First-principles data

crystal	space group	system	observed	method	remark	result
Ge$_{2}$Si$_{5}$C$_{5}$	Cm, no. 8	at 12 GPa	-	DFT-LDA	-	volume 11.6 A^3/atom
tetragonal WSi2	I4/mmm	-	volume = 13.48 Å³/atom (diffraction)	SCAN	-	volume 13.3 A^3/atom
BaSrNbPbO6	Pmmm	-	-	GGA-PBEsol	-	electronic DOS in a window of about ±0.2 eV centered on the Fermi energy 0.060 states/eV per atom
Ta2Nb2TiMoN6	P-6	-	-	DFT-LDA	-	electronic DOS in a window of about ±0.4 eV centered on the Fermi energy 0.143 states/eV per atom
VCoSi	F$\bar{4}$3m, no. 216	-	-	WC	-	effective mass of electrons 0.33 mₑ
LiAsBr$_{4}$	C2/m, no. 12	-	-	PBE+D3(BJ)	-	mass density 4.238 g/cm^3; mean nearest-neighbor separation 2.658 angstrom; a-axis lattice constant 12.63 angstrom; b-axis length 3.798 angstrom; c-axis lattice parameter 6.635 angstrom; angle between the a and c axes of the conventional cell 98.62 deg
LuTlAsCl	-	sheet	-	PBE0@PBE	doubtful	electron affinity 2.43 eV
B2 iron rhodium	Pm$\bar{3}$m, no. 221	-	ordered moment = 3.2 μB (CsCl type, for Fe, ferromagnetic phase, above transition, neutron diffraction)	r²SCAN	-	second-order elastic constant C$_{12}$ 174.8 GPa; second-order elastic constant C$_{44}$ 100.5 GPa; maximum spin magnetic moment on a single atom 3.361 μ_B; Poisson's ratio (Hill) 0.329; longitudinal sound speed in the polycrystalline material 5.777 km s⁻¹; polycrystalline shear wave velocity 2.915 km s⁻¹